Computed values

compound; space group; case; lab value; functional; result
TaBa3NaO6; R-3c; -; -; DFT (r2SCAN); magnetic moment 0.00 μB/atom
Ta6Mn2Zn3O20; P1; -; -; r2SCAN+U; "density 7.68 g/cm³; energy above competing phases 52 meV/atom"
half-Heusler IrHfSb; -; -; -; r2SCAN+rVV10; magnetic moment 0.00 μB/atom
CuCaP; P6_3/mmc; -; CuCaP (hexagonal, planar Cu-P sheets, P63/mmc): optical gap = 2.5 eV (film, optical transmission and reflection); r2SCANh; theoretical band gap 0.50 eV
Au4AgPt; Cmcm; (001) slab, slab: large; -; the study of adsorption in HSE06 (starting from r2SCAN+rVV10's structures); "adsorption energy of OH by HSE06 1.37 eV; adsorption energy of OOH by HSE06 4.97 eV; adsorption energy of OH less that of OOH by HSE06 -3.59 eV"
Sn2Ca3O7; Pnma; (011) slab; -; DFT (r2SCAN); surface energy 1.26 J/m2
Ga3Al2O10As; R-3; -; -; DFT (r2SCAN); volume 10.1 Å³/atom
CeIn7(BO3)8; R-3; -; -; hybrid DFT (HSE06); theoretical band gap 2.47 eV
WGaLiTeO8; P2; -; -; DFT (r2SCAN); electronic permittivity by r2SCAN 4.20
LiCa2YO4; I41/amd; -; -; DFT (r2SCAN); volume 13.2 Å³/atom
TaBiSe2; P-6m2; -; -; r2SCAN+rVV10; bulk modulus 80 GPa
ScBiY2O6; R-3; -; -; DFT (r2SCAN); "shear modulus 59 GPa; Young's modulus 154 GPa"
Mn13PbSeS13; R3; -; -; hybrid DFT (HSE06); "largest atomic moment 4.45 μB; magnetisation 0.00 T; lead of parallel spins over the best other order -59.4 meV per magnetic atom"
CrBa3O5; I4/mcm; -; -; DFT (r2SCAN); volume 17.3 Å³/atom
Ba3Ti2O8; C2/m; -; -; r2SCAN+U+rVV10; density 5.63 g/cm³
CdNa2O2; I4/mmm; -; -; DFT (r2SCAN); formation energy -1.27 eV/atom